Calculated properties

With r2SCAN+rVV10, we obtain for Sr3Lu4O9 (R32, No. 155) a shear modulus μ of 58 GPa and a modulus of elasticity in tension of 151 GPa.
With r2SCAN+U, we obtain for beta-nickel oxalate a largest site-resolved magnetic moment of 1.70 μB, a saturation magnetic polarisation Js of 0.00 T and a min(E_non-FM) − EFM of -18 meV per magnetic atom.
Calculations on CoPt8(211) surface (I4/mmm, No. 139) with r2SCAN meta-GGA yield a specific surface energy of 2.02 J/m2.
With r2SCAN meta-GGA, we obtain for Ca4SbAsO (I4mm) a ρ_calc of 3.65 g/cm^3, an energy above the convex hull of competing phases of 1 meV per atom and a cohesive energy of 4.28 eV atom⁻¹.
With r2SCAN+rVV10, we obtain for TlFeBr3 (Pnma, No. 62) a mean atomic volume of 27.3 Å3/atom.
Calculations on ZnIn2SnP4 (I-4, No. 82) with r2SCANh yield a total (electronic + ionic) dielectric constant of 12.0.
Calculations on NbMn2 (P63/mmc) with r2SCAN meta-GGA yield a largest site-resolved magnetic moment of 2.98 μB, a saturation magnetic polarisation Js of 0.00 T and an abs((N_↑ − N_↓)/(N_↑ + N_↓)) at EF of 0.00 %.
Calculations on Mg2HgSe3 (Cc, No. 9) with HSEsol yield a mean atomic volume of 26.6 Å3/atom.
Calculations on stannite copper cadmium germanium sulfide with r2SCAN meta-GGA yield a formation enthalpy of -0.52 eV atom⁻¹.
With r2SCAN meta-GGA, we obtain for Ca2ZnSi (P2_1/m, No. 11) a magnetic moment per atom of 0.00 Bohr magnetons per atom.
Calculations on Ti5In2Sb (I4/mcm, No. 140) (wavelength: 633, thickness: 10) with r2SCAN meta-GGA yield a ⟨σ_abs⟩/V over the 400–700 nm band for a small sphere in H₂O of 14.3 μm² per μm³, a ⟨σ_abs⟩/V over the 700–1350 nm band for a small sphere in H₂O of 4.5 μm² per μm³ and a mean interband contribution to Im ε between 800 and 2500 nm of 33.9.
With r2SCAN meta-GGA, we obtain for Sc7In3 (Cmmm, No. 65) a ρ_calc of 4.73 g/cm^3, an energy above the convex hull of competing phases of 63 meV per atom, a cohesive energy of 3.92 eV atom⁻¹ and a DOS at the Fermi level of 0.63 per eV per atom.
Calculations on Zn3In2S6(10-11) surface (R3, No. 146) with r2SCAN+rVV10 (remark: may be polar) yield a specific surface energy of 0.74 J/m2.
Calculations on the (10-14) surface of CdInSbTe (R3m) with r2SCAN+rVV10 yield a specific surface energy of 0.57 J/m2.
With HSEsol, we obtain for rock-salt yttrium nitride (Fm-3m, No. 225) a magnetic moment per atom of 0.00 Bohr magnetons per atom.
With r2SCAN+rVV10, we obtain for BaYCuTe3 (Cmcm, No. 63) a mean atomic volume of 30.9 Å3/atom. When BaYCuTe3 (Cmcm) is measured, the volume is 30.44 Å³/atom (diffraction).